{"formula": "B2NP", "sg": "R3m", "case": "+3% biaxial strain in the (0001) plane", "xc": "PBE", "energy relative to the unstrained structure [meV atom⁻¹]": 23.38, "mean in-plane normal stress in the tension-positive convention [GPa]": 13.45}
{"formula": "CuZr2", "sg": "I4/mmm", "xc": "LDA", "density of electronic states g(E) within roughly 0.2 eV on either side of the Fermi level [states/eV per atom]": 0.578, "mean Fermi velocity ⟨v_F⟩ [10⁵ m/s]": 4.229}
{"formula": "Nb7CrN8", "sg": "P-3m1", "xc": "SevenNet-l3i5 (machine-learned potential)", "G_VRH [GPa]": 128.8, "VRH-averaged elastic modulus E [GPa]": 332.1, "ν_VRH": 0.289, "polycrystalline longitudinal sound velocity [km/s]": 7.480, "polycrystalline shear wave velocity [km/s]": 4.072, "Θ_D (elastic) [K]": 610.2}
{"formula": "t-tellurium", "case": "-3% uniaxial strain parallel to [1-100]", "xc": "PBE+D3(BJ)", "remark": "doubtful: the gap is so narrow that the bands may be crossed or inverted", "calculated band-gap energy [eV]": 0.02, "observed": "unstrained Te (P3221): band gap 0.33 eV"}
{"formula": "rock-salt barium telluride", "case": "-3% uniaxial strain parallel to [111]", "xc": "PBEsol", "static k value": 12.7}
{"formula": "YScAuGa", "sg": "P-43m", "xc": "PBEsol", "lattice constant a [angstrom]": 6.896, "density [g/cc]": 8.114, "nearest-neighbor distance averaged over all atoms [angstrom]": 2.951, "minimum distance from Au to its nearest neighbors [angstrom]": 2.934, "longest Au bond length in the first coordination shell [angstrom]": 3.028}
{"formula": "Ca2PI", "sg": "R-3m", "xc": "PBE+D3", "direction-averaged hole mass m_h (harmonic mean) [m0]": 0.680}
{"formula": "AuPd2NiSi4", "sg": "Pm", "xc": "PBEsol", "density [g/cc]": 8.344, "nearest-neighbor distance averaged over all atoms [angstrom]": 2.385, "lattice constant a [angstrom]": 8.104, "unit cell dimension b [angstrom]": 3.512, "c lattice constant [angstrom]": 8.154, "cell angle beta (conventional cell) [°]": 95.08}
{"formula": "Pb2ScBiO6", "sg": "P4/mmm", "case": "under 1.5 GPa pressure", "xc": "PBE", "lattice constant a [angstrom]": 4.185, "c lattice constant [angstrom]": 8.324, "density [g/cc]": 8.706, "nearest-neighbor distance averaged over all atoms [angstrom]": 2.219, "minimum distance from Bi to its nearest neighbors [angstrom]": 2.073, "longest Bi bond length in the first coordination shell [angstrom]": 2.092}
{"formula": "WO3 (tungsten trioxide)", "sg": "Pm-3m", "case": "+1.5% (001) biaxial strain", "xc": "BLYP", "energy relative to the unstrained structure [meV atom⁻¹]": 11.78, "mean in-plane normal stress in the tension-positive convention [GPa]": 8.354}
{"formula": "Ir2Co3Ni", "sg": "C2/m", "case": "+2.4% uniaxial strain parallel to [001]", "xc": "LDA", "density of electronic states g(E) within roughly 0.2 eV on either side of the Fermi level [states/eV per atom]": 1.427, "spin polarisation in the vicinity of the Fermi level [%]": -10.11, "maximum local spin moment [Bohr magnetons]": 1.454}
{"formula": "ThSbTe", "sg": "P4/nmm", "xc": "PBEsol", "ΔE_f [eV atom⁻¹]": -1.07}
{"formula": "C14 TiMn2", "case": "-2.25% (0001) biaxial strain", "xc": "r2SCAN", "calculated band-gap energy [eV]": 0.00}
{"formula": "WHfTe4", "case": "2D sheet, under an in-plane biaxial strain of +0.5%", "xc": "PBE", "lowest optical-branch frequency at the BZ center (negative for an imaginary mode) [cm^-1]": 52.15}
{"formula": "PdRuSi", "sg": "P-62m", "xc": "PBEsol", "ΔE_f [eV atom⁻¹]": -0.44}
{"formula": "Cs2KScI6", "sg": "Fm-3m", "xc": "r2SCAN", "atomic volume [Å3/atom]": 48.0}
{"formula": "Al7P3As4", "sg": "C2", "case": "-2% (001) biaxial strain", "xc": "PBE", "direction-averaged hole mass m_h (harmonic mean) [m0]": 0.291, "energy relative to the unstrained structure [meV atom⁻¹]": 7.928, "mean in-plane normal stress in the tension-positive convention [GPa]": -2.852}
{"formula": "Bi2Sb2SeTe5", "sg": "Cm", "xc": "PET-MAD-S 1.6+D3(BJ) (machine-learned potential)", "remark": "without LO-TO splitting", "maximum zone-center phonon frequency (no LO-TO splitting) [cm^-1]": 173}
{"formula": "delta3-molybdenum mononitride", "case": "+1% uniaxial strain parallel to [0001]", "xc": "PBE", "remark": "doubtful", "energy relative to the unstrained structure [meV atom⁻¹]": 1.739}
{"formula": "Ta (tantalum)", "sg": "Im-3m", "xc": "EAM (force field)", "G_VRH [GPa]": 68.18, "VRH-averaged elastic modulus E [GPa]": 182.9, "elastic stiffness constant C11 [GPa]": 261.0, "elastic stiffness constant C12 [GPa]": 158.1, "elastic stiffness constant C44 [GPa]": 82.34, "observed": "shear modulus 69.2 GPa (bcc), Young's modulus 185.7 GPa (bcc, polycrystal, 298 K), C11 260.9 GPa (single crystal, 300 K, adiabatic), C12 154.5 GPa (bcc, 298 K), C44 82 GPa (bcc, 300 K, adiabatic)"}
{"formula": "BaPbTi2O6", "sg": "Pmm2", "case": "+2% uniaxial strain along [001]", "xc": "SevenNet-0 (machine-learned potential)", "remark": "doubtful: it relaxed to a cell whose proportions differ from the given one's by over 8%", "energy relative to the unstrained structure [meV atom⁻¹]": 0.134, "σ (uniaxial, tension positive) [GPa]": 0.148}
{"formula": "Cs2LiLuCl6", "sg": "R-3m", "xc": "CHGNet 0.3.0+D3(BJ) (machine-learned potential)", "atomic volume [Å3/atom]": 28.3}
{"formula": "C40 VSi2", "sg": "P6222", "xc": "WC", "remark": "doubtful: it includes the strain energy of another functional's geometry", "ΔE_f [eV atom⁻¹]": -0.57, "observed": "formation enthalpy -125.6 kJ/mol (hexagonal)"}
{"formula": "Sc2Ag5Al", "sg": "R-3m", "xc": "PBE", "atomic volume [Å3/atom]": 18.4}
{"formula": "LiRuCd2", "sg": "Fm-3m", "case": "on the lattice of LiRuIn2", "xc": "PBEsol", "mean Fermi velocity ⟨v_F⟩ [10⁵ m/s]": 4.226}
{"formula": "L12 trinickel silicide", "case": "under 5 GPa pressure", "xc": "GFN1-xTB (tight binding)", "atomic volume [Å3/atom]": 11.8}
{"formula": "Ge11C3", "sg": "Cm", "xc": "r2SCAN", "ΔE_f [eV atom⁻¹]": 0.40}
{"formula": "ordered FeS0.25Te0.75", "sg": "I4mm", "case": "under 6 GPa pressure", "xc": "PBE+D3(BJ)", "atomic volume [Å3/atom]": 17.7}
{"formula": "CaGa2", "sg": "P6/mmm", "xc": "MS2", "density of states at the Fermi level [states/eV per atom]": 0.418, "mean Fermi velocity ⟨v_F⟩ [10⁵ m/s]": 7.335}
{"formula": "PbCdS2", "sg": "P3m1", "xc": "PET-OMat-S (machine-learned potential)", "atomic volume [Å3/atom]": 30.8}
{"formula": "ScAl", "sg": "Fd-3m", "xc": "rev-vdW-DF2", "mean Fermi velocity ⟨v_F⟩ [10⁵ m/s]": 2.870}
{"formula": "YTaO4 (yttrium tantalate)", "sg": "I-4m2", "case": "+0.8% (001) biaxial strain", "xc": "HSE06@PBE", "calculated band-gap energy [eV]": 4.33, "observed": "unstrained YTaO4 (phase not stated): optical gap 5.0 eV (luminescence excitation spectrum)"}